We ran HSE06 hybrid DFT on orthorhombic CsBiInF7 (Amm2, no. 38) and found that its theoretical band gap Eg is 5.3 eV. We ran r2SCAN+U on tetragonal Cs2CoPdF6 (P4/mmm, no. 123) and found that its theoretical band gap Eg is 1.9 eV. When orthorhombic RbTlNi3S4 (Fmm2, no. 42) is calculated with r2SCAN+rVV10, the theoretical band gap Eg is 1.0 eV. We ran HSE06 hybrid DFT on Cs2NaAl3F12 (R-3m) and found that its theoretical band gap Eg is 9.4 eV. When cubic TiFeCoAl (F-43m, no. 216) is calculated with HSE06 hybrid DFT, the theoretical band gap Eg is 1.4 eV. When hexagonal lutetium(III) chloride (P6_3/m, no. 176) (nonmagnetic calculation) is calculated with r2SCAN+rVV10, the theoretical band gap Eg is 4.3 eV. We ran HSE06 hybrid DFT on TiIF3 (Cmcm) and found that its theoretical band gap Eg is 0.9 eV. We ran HSE06 hybrid DFT on orthorhombic Mg3TeS2 (Imm2, no. 44) and found that its theoretical band gap Eg is 2.9 eV. We ran HSE06 hybrid DFT on rhombohedral Mg4ZnSnSb2 (R3m, no. 160) and found that its theoretical band gap Eg is 0.0 eV. We ran r2SCANh on orthorhombic Ra2SiS4 (Pnma, no. 62) and found that its theoretical band gap Eg is 4.3 eV. When cubic caesium bismuthide (Fm-3m, no. 225) (start: HSE06) is calculated with GW (G0W0 from HSE06), the theoretical band gap Eg is 1.4 eV. Experiment gives Cs3Bi (Fm-3m) a band gap of 0.55 eV (β). When rhombohedral BiSF (R3m, no. 160) is calculated with HSE06+D3, the theoretical band gap Eg is 2.2 eV. When tetragonal Ni2Te (P4/nmm, no. 129) is calculated with DFT (PBE), the theoretical band gap Eg is 0.0 eV. We ran DD-RSH-CAM with spin-orbit coupling on tetragonal AgBSe2 (I-42d, no. 122) and found that its theoretical band gap Eg is 2.8 eV. We ran HSE06 hybrid DFT on monoclinic La2ScCrO6 (C2/c, no. 15) and found that its theoretical band gap Eg is 4.6 eV. When YCrS3 (Pnma) is calculated with r2SCAN+rVV10, the theoretical band gap Eg is 1.1 eV. We ran HSE06 hybrid DFT on tetragonal Cs2Ag2ZrTe4 (P4_2/mcm, no. 132) and found that its theoretical band gap Eg is 2.1 eV. When tetragonal LiIrH8 (I-4, no. 82) is calculated with r2SCAN meta-GGA, the theoretical band gap Eg is 5.3 eV. We ran DD-r2SCANH with spin-orbit coupling on monoclinic TaOIBr (C2/m, no. 12) and found that its theoretical band gap Eg is 2.2 eV. We ran HSEsol on monoclinic Tl2GeTe3 (C2/m, no. 12) and found that its theoretical band gap Eg is 0.6 eV. When cubic Tl3TaTe4 (I-43m, no. 217) is calculated with PBE0, the theoretical band gap Eg is 2.7 eV. When orthorhombic Na2MgTe2 (Ibam, no. 72) is calculated with HSE06 hybrid DFT, the theoretical band gap Eg is 3.0 eV. We ran HSE06 hybrid DFT on hexagonal KCdP (P-6m2, no. 187) and found that its theoretical band gap Eg is 0.9 eV. When tetragonal MgInAlTe4 (I-4, no. 82) is calculated with HSE06 hybrid DFT, the theoretical band gap Eg is 2.2 eV. When monoclinic Sn2OI2 (C2/m, no. 12) is calculated with r2SCAN+rVV10, the theoretical band gap Eg is 2.0 eV. We ran HSE06 hybrid DFT on Cr2V3Se6 (P312) and found that its theoretical band gap Eg is 0.7 eV. When CuBS2 (Pca21) is calculated with DD-r2SCANH with spin-orbit coupling, the theoretical band gap Eg is 3.1 eV. In the lab, CuBS2 (I-42d) shows a band gap of 3.61 eV (powder, UV-Vis diffuse reflectance). When Rb2NaAs7 (P1) is calculated with HSE06 hybrid DFT, the theoretical band gap Eg is 2.2 eV. When LiTiPdGa (F-43m) is calculated with HSE06 hybrid DFT, the theoretical band gap Eg is 1.1 eV. When monoclinic La2MoO6 (C2/m, no. 12) is calculated with HSE06 hybrid DFT, the theoretical band gap Eg is 2.6 eV. Experimentally, La2MoO6 (I-42m) has a band gap of 3.65 eV (powder, absorption edge from reflection spectrum). We ran HSE06 hybrid DFT on kalsilite (KAlSiO4) (P6_3, no. 173) and found that its theoretical band gap Eg is 6.3 eV. When monoclinic Te3O8 (C2, no. 5) is calculated with r2SCAN meta-GGA, the theoretical band gap Eg is 2.2 eV.